Simulation summary

| crystal | space group | case | functional | remark | result | experiment |
|---|---|---|---|---|---|---|
| pyrite-type MgSe$_{2}$ | Pa-3, no. 205 | - | PET-OMat-S (machine-learned potential) | - | energy relative to the Pnnm phase -29.02 meV/atom | - |
| ordered Cs$_{0.5}$Rb$_{0.5}$NaS | P4mm, no. 99 | - | SOGGA11 | - | electron effective mass m* 0.37 mₑ | - |
| Ga2SeS | Cm | - | r2SCAN+D3(BJ) | - | cell volume per atom 23.2 Å^3/atom | - |
| In4AlSb5 | I-4 | - | PET-MAD-S 1.6 (machine-learned potential) | - | E$_{form}$ -0.24 eV atom⁻¹ | - |
| LaNi2Ga2 | I4/mmm | - | DFT (LDA) | - | cell volume per atom 16.7 Å^3/atom | - |
| Sc2SeTe | R3m | - | optPBE-vdW | - | cell volume per atom 23.5 Å^3/atom | - |
| Mg$_{2}$LaZnHg | Cmcm, no. 63 | - | PET-OMat-S (machine-learned potential) | - | E$_{form}$ -0.31 eV atom⁻¹ | - |
| scheelite ZrGeO$_{4}$ | - | under biaxial strain of +1.5% in the (001) plane | DFT-r2SCAN | - | cell length a 4.946 Å; length of lattice vector c 10.46 Å; mass per unit volume 5.915 g/cc; ⟨d$_{NN}$⟩ 1.847 Å; smallest first-neighbour distance of germanium 1.782 Å; longest Ge–neighbour distance in the first coordination sphere 1.782 Å | unstrained ZrGeO4 (I41/a): a = 4.866, c = 10.55 Å |
| CaGe | Cmcm, no. 63 | - | WC | - | density of states N(E) averaged over approximately E$_{F}$ ± 0.2 eV 0.448 states/eV per atom | - |
| HfTiZn2 | Fm-3m | - | DFT (LDA) | - | E$_{form}$ -0.22 eV atom⁻¹ | - |
| Ca$_{2}$VO$_{4}$ | I4/mmm, no. 139 | - | r2SCAN+SOC | - | calculated electronic band gap 0.00 eV | - |
| ordered TiIn$_{0.5}$Ga$_{0.5}$ | P4/mmm, no. 123 | - | DFT-PBEsol | - | lowest zone-centre optic mode frequency (negative when imaginary) 105.1 cm⁻¹ | - |
| PbCd$_{4}$Se$_{5}$ | Imm2, no. 44 | shear strain of +3.6% between the [100] and [010] directions | PBEsol+D3(BJ) | - | strain-induced change in total energy 0.641 meV/atom; shearing stress 0.197 GPa | - |
| LuIn | P4/mmm, no. 123 | - | DFT-r2SCAN | - | cell length a 3.370 Å; length of lattice vector c 4.327 Å; mass per unit volume 9.790 g/cc; ⟨d$_{NN}$⟩ 3.219 Å; average bond length from Lu to its 12 closest atoms 3.269 Å | - |
| ordered CuGa$_{0.5}$Al$_{0.5}$Te$_{2}$ | I-42m, no. 121 | - | DFT-PBEsol | doubtful: the gap is so narrow that the bands may be inverted | orientationally averaged effective hole mass (harmonic average) 0.126 mₑ | - |
| Ti$_{4}$Al$_{3}$Ag | I4/mmm, no. 139 | - | PET-OMAD-S (machine-learned potential) | - | E$_{form}$ -0.29 eV atom⁻¹ | - |